Calculated properties

formula  space group  system  functional  volume [Å³ per atom]  measured
CsGaCdCl6  P312  -  HSE06 hybrid DFT  32.5  -
CoAu3Al4  P-3m1  -  DFT-LDA  16.5  -
ZnY2Pd3  P4/mmm  -  HSE06 hybrid DFT  19.1  -
La3Pt3Bi4  I-43d  -1% biaxial strain in the (001) plane  PET-OMAD-S (machine-learned potential)  25.6  -
Ti6VCrMn8  I4/mmm  -  HSE12  12.3  -
C14 TaCo2  -  (0001) in-plane biaxial strain of -1%  EAM (force field)  12.9  unstrained TaCo2 (Fd-3m): volume = 12.59 Å³/atom (diffraction)
CaZnOS  P63mc  -  PBEsol+D3(BJ)  16.5  -
GaPbIO6  P312  -  B3LYP  14.4  -